{"compound": "SnSr2GeO6", "space_group": "I4/m, tetragonal", "method": "DFT-r2SCAN", "electron band mass [m_0]": 0.29}
{"compound": "SrLiSb", "space_group": "Pnma, orthorhombic", "method": "DFT-HSE06", "calculated lowest direct bandgap [eV]": 1.16}
{"compound": "In2ZnS4", "space_group": "P21/m, monoclinic", "method": "r2SCAN+rVV10", "atomic volume [Å³/atom]": 23, "experiment": "In2ZnS4 (R3m): volume = 22.90 Å³/atom (diffraction)"}
{"compound": "SrNa2S2", "space_group": "P-3m1, trigonal", "method": "r2SCAN+rVV10", "highest Γ-point phonon frequency without LO–TO splitting [cm⁻¹]": 238, "wavenumber of the most intense Raman band [cm⁻¹]": 238, "Raman scattering efficiency of the strongest peak above 50 cm⁻¹ [10⁻⁹ per cm and steradian]": 43.9, "Raman efficiency summed over all non-longitudinal modes above 50 cm⁻¹ [10⁻⁹ per cm and steradian]": 90.6, "area of the dominant Raman line normalised to that of the whole spectrum [%]": 48}
{"compound": "Sm2O2CN2", "space_group": "P-3m1, trigonal", "method": "PBEsol, Reuss's bound at 300 K", "B_R (300 K, PBEsol) [GPa]": 118}
{"compound": "RuLaSi3", "space_group": "I4mm, tetragonal", "method": "isotropic Eliashberg theory in r2SCAN", "isotropic Migdal–Eliashberg critical temperature [K]": 1.0}
{"compound": "VAgRb2Se4", "space_group": "Fddd, orthorhombic", "method": "r2SCAN+rVV10", "magnetic moment [μB/atom]": 0.0}
{"compound": "Be2RbF5", "space_group": "P321, trigonal", "method": "r2SCAN+rVV10", "density [g/cm³]": 2.99, "energy above the lowest-energy combination of other phases [meV atom⁻¹]": 5, "E_coh per atom [eV atom⁻¹]": 5.09}
{"compound": "La2CF", "space_group": "P-3m1, trigonal", "method": "phonons alone in r2SCAN, at 300 K", "300 K mean free path of conduction electrons [nm]": 2.5}
{"compound": "YNaI4", "space_group": "P2/m, monoclinic", "method": "vdW-DF-cx", "atomic volume [Å³/atom]": 39}
{"compound": "BeB2S4", "space_group": "Pna21, orthorhombic", "method": "DFT-r2SCAN", "ion-clamped dielectric constant": 6.02, "wavenumber of the lowest optical phonon at the Γ point [cm⁻¹]": 120, "frequency of the highest optical mode at the Γ point (LO–TO splitting included) [cm⁻¹]": 791, "average frequency ω_avg of the polar lattice vibrations [cm⁻¹]": 557}
{"compound": "PdRh2U", "space_group": "P4/mmm, tetragonal", "method": "DFT-r2SCAN", "density [g/cm³]": 13.95, "energy above the lowest-energy combination of other phases [meV atom⁻¹]": 34, "E_coh per atom [eV atom⁻¹]": 5.77, "DOS at E_F [per eV per atom]": 1.34}
{"compound": "IrPa3", "space_group": "Cmcm, orthorhombic", "method": "DFT-r2SCAN", "density [g/cm³]": 15.77, "E_coh per atom [eV atom⁻¹]": 6.95, "DOS at E_F [per eV per atom]": 1.636}
{"compound": "SbClF2", "space_group": "P21/m, monoclinic", "method": "DFT-HSE06", "calculated electronic band gap [eV]": 5.0}
{"compound": "TcMg2LiN4", "space_group": "Pmn21, orthorhombic", "method": "DFT-r2SCAN", "heat of formation [eV atom⁻¹]": -0.7}
{"compound": "KPbSnH", "space_group": "P3m1", "method": "r2SCAN with spin-orbit coupling", "r²SCAN single-axis weight of the spin polarisation at the bottom of the conduction band [%]": 50, "conduction-band-edge spin splitting calculated with r²SCAN [meV]": 82, "r2SCAN spin splitting at the valence band maximum [meV]": 0.000, "Rashba coupling strength α_R at the bottom of the conduction band in r2SCAN [eV Å]": 3.63, "valence-band-edge Rashba constant calculated with r²SCAN [eV Å]": 0.04}